Calculated properties

We ran r2SCAN meta-GGA on tetragonal Mo4CrMn3 intermetallic (#123) (remark: doubtful) and found that its formation energy is 0.2 eV/atom.

We ran r2SCAN-L on tetragonal Ag2 Ni1 Si1 Te4 (#121) (remark: doubtful: it includes the strain energy of another functional's geometry) and found that its formation energy is 0.0 eV/atom.

When cubic Cr3 Ga4 Mn4 Mo4 W1 (#215) (at the lattice parameters of Mo4Cr3WMn4Al4) is calculated with TM (remark: doubtful), the DOS within ~0.4 eV of E_F is 0.661 states/eV per atom, the spin polarization near the Fermi level is -64.24 % and the maximum atom-resolved spin moment is 1.482 μB.

When tetragonal CaPbMo2O8 (calcium lead molybdenum oxide) (#82) is calculated with BEEF-vdW (remark: without LO-TO splitting), the highest Γ-point phonon frequency is 849 cm-1.

When tetragonal Ge1 Ir4 La2 Si3 (#115) ((001)-plane biaxial strain: -2.4%) is calculated with DFT (PBEsol), the strain-induced change in total energy is 17.72 meV/atom and the average of the two in-plane principal stresses (tension taken as positive) is -6.711 GPa.

When monoclinic Rb2SrSn2Se4 (rubidium strontium tin selenide) (#12) is calculated with SG4, the average electron effective mass is 0.32 mₑ.

We ran DFT (PBEsol) on hexagonal TiO2 (titanium oxide) (#194) (pressure: 2 GPa) (remark: without LO-TO splitting) and found that its highest Γ-point phonon frequency is 1034 cm-1. Measurements on TiO2 (rutile, P42/mnm) at ambient pressure find a highest zone-centre phonon of 826 cm⁻¹ (Raman-active B2g mode).

When triclinic Ba1 Ge1 Na2 S1 Se3 (#1) is calculated with r2SCAN meta-GGA, the average electron effective mass is 0.50 mₑ.

When monoclinic Ca5 S4 Se1 (#12) is calculated with HSE06 hybrid DFT, the shortest bond length from Se to its first coordination sphere is 2.918 Å and the largest Se–ligand distance in the first coordination shell is 2.925 Å.

When Pb4Ge3Sn (Cmm2) is calculated with r2SCAN meta-GGA, the 589 nm reflectivity is 42.03 %, the n(589 nm) is 3.672, the imaginary refractive index (589 nm) is 1.874, the n(193 nm) is 0.730 and the imaginary refractive index (193 nm) is 1.927.

We ran DFT (PBEsol) on tetragonal Zr2TaCu3 intermetallic (#123) and found that its C33 is 177.4 GPa, its C44 is 45.93 GPa and its polycrystalline Poisson's ratio ν (Hill average) is 0.401.

We ran OFR2 on trigonal Ni4In3Sn2Sb (nickel indium tin antimonide) (#156) and found that its formation energy is -0.2 eV/atom.

We ran HSE06 hybrid DFT on monoclinic LiLa2RuO6 (lithium lanthanum ruthenium oxide) (#14) ((001)-plane biaxial strain: +2.4%) and found that its calculated bandgap energy is 2.3 eV.

We ran BLYP on MgCdZnTe3 (P63mc) and found that its m_h* (harmonic average over directions) is 0.252 mₑ.

When rock-salt ScN (Fm-3m) (+1.5% biaxial strain in the (110) plane, other dimensions held) is calculated with HSE06 hybrid DFT, the calculated min. direct gap is 1.961 eV, the strain-induced change in total energy is 8.484 meV/atom and the average of the two in-plane principal stresses (tension taken as positive) is 7.758 GPa. In the lab, unstrained ScN (rock-salt, Fm-3m) shows a smallest direct gap of 2.1 eV.

We ran r2SCAN meta-GGA on Ba2Nb5O9 (P4/mmm) (+3% biaxial strain in the (001) plane) and found that its length of lattice vector a is 4.305 Å, its c is 12.02 Å, its calculated density is 6.585 g/cm3, its average distance from each atom to its closest neighbor is 2.175 Å, its shortest bond length from Ba to its first coordination sphere is 2.861 Å and its largest Ba–ligand distance in the first coordination shell is 3.045 Å. Measurements on unstrained Ba2Nb5O9 (P4/mmm) find a = 4.172, c = 12.24 Å (X-ray diffraction).

When rhombohedral Pb2BiNbO6 (lead bismuth niobium oxide) (#146) is calculated with optB88-vdW (remark: doubtful: it includes the strain energy of another functional's geometry), the formation energy is -1.9 eV/atom.

When rhombohedral CsNbO3 (cesium niobium oxide) (#160) is calculated with MACE-MPA-0 (machine-learned potential), the atomic volume is 16 Å³/atom. Experiment gives CsNbO3 (P21/c) a volume of 18.67 Å³/atom (diffraction).

We ran SevenNet-0 (machine-learned potential) on hexagonal RbTiBr3 (rubidium titanium bromide) (#194) and found that its atomic volume is 31 Å³/atom.

We ran r2SCAN meta-GGA on Si-III (uniaxial strain ε = -3% along [110]) and found that its strain-induced change in total energy is 9.384 meV/atom and its uniaxial stress σ (positive in tension) is -5.558 GPa.

When cubic C6 Fe1 K2 Mn1 N6 (#225) is calculated with vdW-DF-cx, the net magnetic moment μ is 0.3 Bohr magnetons per atom.

When Mn2Ir2Co2GaSi (P-4m2) is calculated with DFT (PBEsol), the net magnetic moment μ is 1.1 Bohr magnetons per atom.

When orthorhombic Mg2Pt4AlGa3 intermetallic (#42) is calculated with DFT-LDA, the DOS within ~0.4 eV of E_F is 0.354 states/eV per atom.

We ran r2SCAN+rVV10 on MgLa3O (Pmmm) and found that its DOS within ~0.2 eV of E_F is 0.941 states/eV per atom.

We ran r2SCAN+D3(BJ) on triclinic C4H8N2O2S (#2) (remark: doubtful) and found that its m_h* (harmonic average over directions) is 3.784 mₑ.

When tetragonal Pt4CoAl5 intermetallic (#123) is calculated with PBEsol+SOC, the net magnetic moment μ is 0.1 Bohr magnetons per atom.

When cubic EuMg5 intermetallic (#216) is calculated with MACE-MPA-0 (machine-learned potential) (remark: without LO-TO splitting), the highest Γ-point phonon frequency is 304 cm-1.

We ran SCAN on monoclinic C3 Si7 (#8) and found that its DOS within ~0.2 eV of E_F is 0.097 states/eV per atom.

When LuScCu2O2Se2 (P4mm) is calculated with r2SCAN meta-GGA, the formation energy is -2.1 eV/atom.

We ran DFT (PBEsol) on Rb2CuPo2 (Ibam) (+1% biaxial strain in the (001) plane) and found that its atomic volume is 39 Å³/atom.

When orthorhombic Al2 In3 P3 Sb2 (#44) (uniaxial strain ε = +0.5% along [100]) is calculated with HSE06 hybrid DFT, the calculated min. direct gap is 1.134 eV.

We ran HSE06 hybrid DFT on rhombohedral Al3 B1 In1 P5 (#160) (at the lattice parameters of InAl3BAs5) and found that its calculated min. direct gap is 0.967 eV and its median optical transition energy is 5.210 eV.